With GLLB-SC, we obtain for rhombohedral MgCN2 (space group R-3m, No. 166) (under uniaxial strain of -2.4% in the [11-20] direction, other dimensions fixed) a calculated min. direct gap of 7.127 eV.

Calculations on CdHgZnSe3 (space group Cc) with MACE-MPA-0 (machine-learned potential) yield an incompressibility of 44 GPa.

Calculations on rhombohedral Sr3Lu4O9 (space group R3, No. 146) with DFT-PBEsol yield a Debye temperature from elastic wave velocities of 364.2 K.

With HISS+SOC, we obtain for In5As4Sb (space group R3m) a V/N of 29.1 A^3/atom.

Calculations on face-centered cubic Ir (-1.5% [111] uniaxial strain) with DFT-PBEsol yield an in-plane ρλ product of 3.638 10⁻¹⁶ Ω m², an out-of-plane (c-axis) ρλ product of 3.808 10⁻¹⁶ Ω m², a total energy per atom referenced to zero strain of 6.635 meV/atom and a σ (uniaxial, tension positive) of -10.34 GPa.

With DFT-PBEsol, we obtain for rhombohedral K2SnTeO6 (space group R3, No. 146) an arithmetic mean of the Voigt and Reuss shear moduli of 31.99 GPa, a Young's modulus (Voigt–Reuss–Hill average) of 82.93 GPa, a C11 of 160.3 GPa, a C12 of 78.02 GPa and a C13 of 26.15 GPa.

With TPSS, we obtain for monoclinic MgBiS2I (space group C2/m, No. 12) a calculated min. direct gap of 1.936 eV.

With DFT-r2SCAN, we obtain for rhombohedral CaSc2ZrO6 (space group R3, No. 146) (under an applied pressure of 5 GPa) a volume change of -2.929 %.

Calculations on trigonal In3AlAs2Sb2 (space group P3m1, No. 156) with PET-OMat-S (machine-learned potential) yield a lowest zone-center optical phonon frequency (negative if imaginary) of 24.65 cm⁻¹.

With DFT-HSE06, we obtain for rhombohedral Pb5SeTe4 (space group R3m, No. 160) a calculated min. direct gap of 1.508 eV.

Calculations on Hf2TiN (space group P63/mmc) with DFT-PBEsol (remark: without LO-TO splitting) yield a maximum zone-center phonon frequency (no LO-TO splitting) of 505 cm⁻¹.

With MACE-MPA-0 (machine-learned potential), we obtain for cubic LaAu4In (space group F-43m, No. 216) (in the LaCu4In lattice) (remark: without LO-TO splitting) a maximum zone-center phonon frequency (no LO-TO splitting) of 317 cm⁻¹.

Calculations on AlSiTe (space group R-3m) with rev-vdW-DF2 (remark: without LO-TO splitting) yield a maximum zone-center phonon frequency (no LO-TO splitting) of 472 cm⁻¹.

Calculations on alpha-CdSO4 with DFT-r2SCAN yield a cell length a of 6.595 Å, a unit-cell parameter b of 4.705 Å, a lattice parameter c of 4.734 Å, a density of 4.714 g/cm3, a mean NN distance of 1.604 Å and a minimum first-shell coordination distance d_min of S of 1.469 Å. When CdSO4 (Pmn21) is measured, a = 6.558, b = 4.698, c = 4.719 Å (diffraction, on the paper's own axes) and the density is 4.69 g/cm³ (293 K).

Calculations on La2Cu4Zn2GaSn (space group C222) with DFT-r2SCAN yield a formation energy from the elements of -0.35 eV per atom.

With SCAN+rVV10, we obtain for In2AlNP2 (space group I-4m2) a conduction-band effective mass of 0.08 m_e.

Calculations on monoclinic Ba3Pd3Zn3AlSi2 (space group Cm, No. 8) with DFT-r2SCAN yield a formation energy from the elements of -0.53 eV per atom.

Calculations on tetragonal CuO (space group P4_2/mmc, No. 131) with DFT-PBEsol yield a D(E) averaged from about 0.2 eV below to about 0.2 eV above EF of 0.546 states/eV per atom, a mean Fermi velocity ⟨vF⟩ of 3.053 10⁵ m/s, a free-carrier plasma energy averaged over all directions of 3.703 eV, a basal-plane Drude plasma energy ħω_p of 3.116 eV, an intraband plasma frequency ωp (E ∥ c) of 4.658 eV and an orientation-averaged ρλ product of 11.90 10⁻¹⁶ Ω m².

With DFT-HSE06, we obtain for tetragonal PdSi2 (space group I4/mcm, No. 140) (in the CoSi2 lattice) a D(E) averaged from about 0.2 eV below to about 0.2 eV above EF of 0.174 states/eV per atom.

Calculations on CaLaTi4Ir6 (space group I4/mmm) with DFT-PBEsol yield a polycrystalline longitudinal sound velocity of 4.602 km/s, a speed of sound (shear waves, polycrystal) of 2.393 km/s and a Debye temperature from elastic wave velocities of 313.6 K.

With r2SCAN+SOC, we obtain for rhombohedral CsYTl2I6 (space group R3, No. 146) a V/N of 50.3 A^3/atom.

With rVV10, we obtain for SnSiSSe3 (space group P3m1) (on the lattice of SnGeSSe3) (remark: without LO-TO splitting) a maximum zone-center phonon frequency (no LO-TO splitting) of 390 cm⁻¹.

With PET-OMAD-S (machine-learned potential), we obtain for LaPtCu4 (space group P-6m2) a lowest zone-center optical phonon frequency (negative if imaginary) of 24.39 cm⁻¹.

With r2SCAN-L, we obtain for ilmenite-type ZnSnO3 (space group R-3) a V/N of 11.6 A^3/atom.